DFT results

With PET-OMat-S (machine-learned potential), we obtain for Zr6CN5 (space group P2/m) (+2.4% uniaxial strain along [100]) a cell volume per atom of 12 Å³ per atom.
With SevenNet-l3i5 (machine-learned potential), we obtain for orthorhombic HfTiW₂Mo₂ (space group Imm2) (under biaxial strain of +2% in the (001) plane, other dimensions fixed) an energy difference ΔE with respect to the unstrained lattice of 19.48 meV per atom and an avg. in-plane stress (+ = tension) of 8.349 GPa.
With GGA-PBEsol, we obtain for half-Heusler ScNiSb a Poisson's ratio (Hill) of 0.239, a longitudinal wave velocity of the polycrystalline aggregate of 5.570 km/s, an aggregate shear-wave velocity V_S of 3.262 km/s and an elastic Debye temperature θ_D of 408.4 K.
With GGA-PBEsol, we obtain for tetragonal Ti₂Mo₂VN₅ (space group I4mm) a theoretical bandgap of 0.0 eV.
Experimentally, unstrained BiBr3 (C2/m) has a volume of 36.37 Å³/atom (diffraction). Calculations on hexagonal BiBr₃ (space group P6₃22) ((0001) biaxial strain, ε = -1.5%) with r2SCAN+D3(BJ) yield a cell volume per atom of 33 Å³ per atom.
Calculations on ZrVH4 (space group C2/m) (on the lattice of ZrTiH4) with GGA-PBE (remark: doubtful) yield a net magnetic moment μ of 0.2 μ_B/atom.
Calculations on rhombohedral NaBiH₆ (space group R-3) ((0001) biaxial strain, ε = -0.75%) with GGA-PBE (remark: doubtful) yield a density of states within about 0.2 eV of the Fermi energy of 0.065 states/eV per atom.
With GGA-PBE, we obtain for a sheet of AsSbSeTe2 (remark: without LO-TO splitting) an ω_max(Γ) of 199 cm^-1.
With PET-OMAD-S (machine-learned potential), we obtain for monoclinic RuVO₄ (space group P2₁/c) a cell volume per atom of 9 Å³ per atom.
With TPSS, we obtain for TiSe2 (space group P-3m1) (on the lattice of SnSe2) an average band velocity magnitude at E_F of 2.006 10⁵ m/s.
With GGA-PBE, we obtain for wurtzite GaN (space group P63mc) (+3.6% biaxial strain in the (11-20) plane) an energy difference ΔE with respect to the unstrained lattice of 34.19 meV per atom and an avg. in-plane stress (+ = tension) of 12.19 GPa.
Calculations on tetragonal BaSrZr₂O₆ (space group P4/mmm) with GGA-PBE (remark: doubtful: it includes the strain energy of another functional's geometry) yield a ΔE_f of -3.4 eV/atom.
With GGA-PBE, we obtain for trigonal Ge₂Sc₂Te₅ (space group P3m1) (remark: doubtful: it includes the strain energy of another functional's geometry) an energy measured from that of the P-3m1 ordering with an unlike-pair fraction of 29% of -2.972 meV per atom.
Calculations on rhombohedral In₂AlGaO₆ (space group R3) with PBE0@PBE yield a theoretical bandgap of 4.2 eV.
With optB88-vdW, we obtain for trigonal Sn₂Re₂S₇Se (space group P3m1) (remark: doubtful: it includes the strain energy of another functional's geometry) a ΔE_f of -0.3 eV/atom.
Calculations on monoclinic Li₄GeCO₆ (space group C2) with GGA-PBEsol yield a conduction-band effective mass of 1.28 m_0.